Simulation summary

Task: estimate the PBEsol result for zinc-blende cadmium telluride (remark: without LO-TO splitting).
Answer: top zone-centre optical mode 143 cm-1
Experimentally, it has a highest zone-centre phonon of 141 cm⁻¹ (Raman scattering).

Task: estimate the PBE result for ReAg (space group Cmmm) (remark: without LO-TO splitting).
Answer: top zone-centre optical mode 178 cm-1